Benchmark for C9H5BrO2 (P21)

### Volume
| source | value | notes |
|---|---|---|
| r²SCAN+rVV10 | 10.73 Å³/atom | calculated |
| lab | 11.31 Å³/atom | 193 K, diffraction |